Computed values

r2SCAN meta-GGA gives Sr2Zn3In (Cm) a volume of 25.3 Å³ per atom.
r2SCAN meta-GGA predicts that calcite-type ScBO3 has a volume of 10.0 Å³ per atom. When it is measured, the volume is 9.93 Å³/atom (diffraction).
r2SCAN meta-GGA predicts that Ba2VN3 (Cmce) has a volume of 18.5 Å³ per atom.
r2SCAN meta-GGA predicts that La3CdO (Pm-3m) has a volume of 26.2 Å³ per atom.
r2SCAN meta-GGA predicts that HfNi4As2 (P42/mnm) has a volume of 13.0 Å³ per atom.
r2SCAN meta-GGA predicts that PrTc4Si2 (Cmmm) has a volume of 16.9 Å³ per atom.
r2SCAN+rVV10 gives Ca3ZnO4 (P4/mmm) a volume of 12.7 Å³ per atom.
r2SCAN meta-GGA predicts that NaSrHfSbO6 (F-43m) has a volume of 13.0 Å³ per atom.
HSE06 hybrid DFT gives BiInO4 (Cmmm) a volume of 13.2 Å³ per atom.
r2SCAN meta-GGA predicts that La4IrHg (F-43m) has a volume of 30.1 Å³ per atom.
HSE06 hybrid DFT predicts that Ba3SrNb2O9 (P63/m) has a volume of 16.5 Å³ per atom. Experimentally, it has a volume of 16.36 Å³/atom (diffraction).
r2SCAN meta-GGA predicts that Sm3MgMn4Si4 (P4mm) has a volume of 19.5 Å³ per atom.
r2SCAN meta-GGA gives Bi2InTaO7 (Imma) a volume of 13.8 Å³ per atom.
r2SCAN meta-GGA gives Pd2Al13 (P-1) a volume of 15.5 Å³ per atom.
r2SCAN+rVV10 gives Cu2HgSiTe3Se (Cm) a volume of 26.2 Å³ per atom.
r2SCANh gives InAl2As3 (P3m1) a volume of 24.5 Å³ per atom.
r2SCAN meta-GGA predicts that PrCoSb2 (P4/nmm) has a volume of 24.1 Å³ per atom.
HSE06+D3 gives HfGeO3 (R-3) a volume of 15.1 Å³ per atom.
r2SCAN meta-GGA predicts that LiTi4O8 (F-43m) has a volume of 11.3 Å³ per atom.
r2SCAN+rVV10 predicts that CsMgAlF6 (Imma) has a volume of 13.9 Å³ per atom.
r2SCAN meta-GGA predicts that Li5YS4 (Immm) has a volume of 18.5 Å³ per atom.
r2SCAN meta-GGA gives Y2ZrO5 (Pnma) a volume of 11.8 Å³ per atom.
r2SCAN+rVV10 gives rock-salt YP a volume of 22.8 Å³ per atom. As measured, it has a volume of 22.57 Å³/atom (diffraction).
r2SCAN meta-GGA predicts that NiZn4 (I4/m) has a volume of 12.9 Å³ per atom.
r2SCAN meta-GGA gives CuCdAlTe3 (Cc) a volume of 29.8 Å³ per atom.
r2SCAN meta-GGA gives Ti5NbC3 (C2/m) a volume of 13.4 Å³ per atom.
r2SCAN+rVV10 gives K2Nb3Cl9 (C2/m) a volume of 24.8 Å³ per atom.
r2SCAN+rVV10 gives NdYBr3 (C2/m) a volume of 30.9 Å³ per atom.
r2SCAN meta-GGA predicts that Sn3Ge (P-4m2) has a volume of 32.0 Å³ per atom.
r2SCAN meta-GGA gives Hf2ZnAl3 (R-3m) a volume of 16.8 Å³ per atom.
r2SCAN meta-GGA gives ordered LiSn0.5Ge0.5S2 (Cm) a volume of 21.7 Å³ per atom.
r2SCAN meta-GGA predicts that KAsTeO6 (Imma) (no spin) has a volume of 12.9 Å³ per atom.